Li2MgCdSb2 (lithium magnesium cadmium antimonide) (space group P-4m2) by HSE06 hybrid DFT => V/N 24.6 Å³/atom
K2LiFeI6 (space group P21/c) by r2SCAN+rVV10 => V/N 34.9 Å³/atom
ScMgPt intermetallic (space group Fddd) by DFT (PBE) => V/N 20.0 Å³/atom
ThNF (space group R-3m) by HSE06 hybrid DFT => V/N 15.6 Å³/atom
Th5Si2C (space group C2/c) by r2SCAN meta-GGA => V/N 25.4 Å³/atom
TiGa (space group Cmcm) by DFT (PBEsol) => V/N 15.6 Å³/atom
K2O (potassium oxide) (space group P4_2/mnm) by DFT (PBE) => V/N 26.8 Å³/atom [experimental value: K2O (Fm-3m): volume = 22.22 Å³/atom (diffraction)]
BaSrMgIrO6 (space group F-43m) by r2SCAN meta-GGA => V/N 12.8 Å³/atom
ScFe4P2 (space group P42/mnm) by r2SCAN meta-GGA => V/N 13.1 Å³/atom
NiCo2O2F4 (space group P4_2/mnm) by r2SCAN+U => V/N 10.7 Å³/atom
FeO (space group P21/c) by r2SCAN+U => V/N 12.6 Å³/atom [experimental value: FeO (R-3m): volume = 10.04 Å³/atom (12 K, diffraction)]
NdInF6 (neodymium indium fluoride) (space group Imma) by DFT (PBE) => V/N 26.3 Å³/atom
Ra2LuTaO6 (radium lutetium tantalum oxide) (space group Fm-3m) by r2SCAN meta-GGA => V/N 15.2 Å³/atom
Ni2AlSi3 (space group Pn-3m) by DFT (PBE) => V/N 13.6 Å³/atom
LiS·H2O (space group Immm) by r2SCAN meta-GGA => V/N 15.9 Å³/atom
SrCaHf2O6 (strontium calcium hafnium oxide) (space group R3) by PBE0 => V/N 14.1 Å³/atom
BaRh5Ge2Sb (space group Cmcm) by r2SCAN meta-GGA => V/N 18.8 Å³/atom
BaAgSb2 (barium silver antimonide) (space group I4/mmm) by r2SCAN meta-GGA => V/N 31.1 Å³/atom
vacancy-ordered double perovskite K2TiCl6 (space group Fm-3m) by r2SCAN meta-GGA => V/N 26.3 Å³/atom [experimental value: volume = 26.08 Å³/atom (diffraction)]
Tl2TeBr6 (space group Fm-3m) by r2SCAN+rVV10 => V/N 32.5 Å³/atom [experimental value: Tl2TeBr6 (P4/mnc): volume = 33.10 Å³/atom (diffraction)]
VMnB4 (vanadium manganese boride) (space group P6/mmm) by r2SCAN meta-GGA => V/N 7.8 Å³/atom
Ta2VSiC (space group Cmcm) by DFT (PBE) => V/N 13.6 Å³/atom
LiCuO2 (lithium copper oxide) (space group R-3m) by HSE06+D3 => V/N 8.2 Å³/atom
K2PtTe (potassium platinum telluride) (space group Cmcm) by r2SCAN+rVV10 => V/N 29.7 Å³/atom